DFT results

Compound	Symmetry	Case	Functional	Remark	Result	experiment
ZrHf2S5Se	P3m1	under biaxial strain of -0.75% in the (0001) plane	optB88-vdW	-	calculated band gap 0.49 eV	-
TiHf2TaSi4	Pmmm	-	PET-OMat-S (machine-learned potential)	-	lowest optical phonon at the zone centre (negative if imaginary) -25.96 cm⁻¹	-
RuSc2LaO6	R3	-	HSE06	-	largest spin moment on one atom 0.857 μB	-
SnIn4Au3	P4mm	-	LDA	-	density of states within about 0.2 eV of the Fermi level 0.431 states/eV per atom	-
ZrHfSi2	Cmmm	-	PBE	-	density of states within about 0.2 eV of the Fermi level 0.470 states/eV per atom; mean Fermi velocity 4.367 10⁵ m/s	-
Pd6GeSi5	P4mm	-	r²SCAN	doubtful: it includes the strain energy of another functional's geometry	formation energy -0.43 eV per atom	-
Sn5Cd3Se8	Fmm2	-	rev-vdW-DF2	-	formation energy -0.27 eV per atom	-
Tm2Ni2Sn	P4/mbm	-	PBE	-	lattice constant a 7.291 Å; lattice constant c 3.604 Å	a = 7.252 Å (X-ray diffraction)
PtNi	R-3m	on the lattice of PtCu	SCAN	-	magnetic moment 0.59 μB per atom	unstrained PtNi (disordered, Fm-3m): saturation moment per atom 0.25 μB (disordered, vibrating sample magnetometer)
BST50	Fm-3m	-	SevenNet-0 (machine-learned potential)	-	volume 12.7 Å³ per atom	-
β1-ZnNi	P4/mmm	uniaxial [100] strain of -3%	PBEsol	-	volume 11.4 Å³ per atom	unstrained ZnNi (P4/mmm): volume 12.19 Å³/atom (diffraction)
15R-silicon carbide	-	+2.25% [0001]/[11-20] shear strain	PBEsol	-	hole mass (harmonic mean over directions) 0.645 m_e; energy relative to the unstrained cell 2.590 meV/atom; shear stress 3.560 GPa	unstrained SiC (6H, P63mc): hole mass 1 m_e